Calculations on Cu$_5$RuO$_4$ in C2/m with r2SCAN yield a density of 6.65 g/cm³, an energy above competing phases of 91 meV/atom, a cohesive energy of 4.29 eV/atom and a states at Fermi level of 0.10 per eV per atom.
With r2SCAN, we obtain for Mn$_4$RuOsZn$_2$C in Pmmm a largest atomic moment of 3.05 μB, a magnetisation of 1.35 T, a size of the spin polarisation at Fermi level of 12 % and a lead of parallel spins over the best other order of 38.6 meV per magnetic atom.
Calculations on chalcopyrite MgSiP$_2$ with HSE06 yield a theoretical band gap of 2.0 eV. When it is measured, the band gap is 2.34 eV (chalcopyrite, UV-vis-NIR transmittance).
Calculations on Zr$_2$FeN in P6$_3$/mmc with r2SCAN yield a formation energy of -0.8 eV/atom.
Calculations on Ni$_2$Au$_2$Se$_5$ in P2$_1$/m with r2SCAN+rVV10 yield a formation energy of -0.2 eV/atom.
With r2SCAN+U, we obtain for Mo2TcO8 in C2/m a lead of parallel spins over the best other order of -96 meV per magnetic atom.
Calculations on Fe3Cu5 in P21/m with r2SCAN yield a largest atomic moment of 2.85 μB, a magnetisation of 1.01 T, a size of the spin polarisation at Fermi level of 41 % and a lead of parallel spins over the best other order of 32 meV per magnetic atom.
Calculations on Ti$_3$NbO$_8$ in P2/m with r2SCAN yield a density of 4.69 g/cm³, an energy above competing phases of 15 meV/atom, a cohesive energy of 6.78 eV/atom and a states at Fermi level of 0.39 per eV per atom.
Calculations on MgAl2SiN4 in Pmn21 with HSE06 yield a theoretical band gap of 5.7 eV.
With r2SCAN, we obtain for LiCa$_3$Ni$_2$N$_3$ in Cccm (remark: the magnetic order is undecided) a largest atomic moment of 0.72 μB, a magnetisation of 0.17 T and a lead of parallel spins over the best other order of 0.6 meV per magnetic atom.
With r2SCAN, we obtain for LiMn$_2$Si$_4$B$_{24}$ in P1 a formation energy of -0.1 eV/atom.
Calculations on rock-salt SnS with r2SCAN+rVV10 yield a shear modulus of 34 GPa and a Young's modulus of 86 GPa. In the lab, SnS (Pnma) shows a shear modulus of 23.11 GPa (polycrystal, 97% dense, ultrasonic speeds) and a Young's modulus of 39.6 GPa (ultrasonic pulse echo).
Calculations on Co$_4$Pd$_4$Zn in I4/mmm with r2SCAN yield a shear modulus of 56 GPa and a Young's modulus of 153 GPa.
With r2SCAN+rVV10, we obtain for BiRhRuO6 in P21/c (no spin) a density of 8.12 g/cm³, a cohesive energy of 4.68 eV/atom and a states at Fermi level of 0.346 per eV per atom.
Calculations on Au$_2$MoO$_4$(CO$_2$) in I4/mcm with r2SCAN+rVV10 yield a density of 6.45 g/cm³, an energy above competing phases of 344 meV/atom, a cohesive energy of 4.78 eV/atom and a states at Fermi level of 0.14 per eV per atom.
Calculations on Ir2AsO5 in C2/m with r2SCAN+rVV10 yield a volume of 12 Å³/atom.
Calculations on Na$_3$RuO$_4$ in P2/c with r2SCAN yield a shear modulus of 51 GPa and a Young's modulus of 127 GPa.
With r2SCAN, we obtain for Hf$_6$FeTe$_2$ in P$\bar{6}$2m (remark: the magnetic order is undecided) a net magnetic moment of 0.1 μB/atom.
Calculations on Ti$_3$Ru$_2$Ir$_3$Si$_2$O$_{20}$ in Cmmm with r2SCAN+U yield a shear modulus of 123 GPa and a Young's modulus of 321 GPa.
With r2SCAN+rVV10, we obtain for the (001) face of Sr$_2$PdO$_3$ in Immm an ionization energy of 3.0 eV.
With r2SCAN+rVV10, we obtain for the (112) face of KTlBr$_4$ in I4$_1$/a a surface energy of 0.2 J/m2.
With r2SCAN, we obtain for the (010) face of beta-NaFeO2-type MgSiN$_2$ a surface energy of 2.2 J/m2.
With r2SCAN+U+rVV10, we obtain for Bi$_2$Cu$_3$O$_6$ in R$\bar{3}$m a formation energy of -1.0 eV/atom.
Calculations on CaFe4As12 in Im-3 with r2SCAN yield a net magnetic moment of 0.0 μB/atom.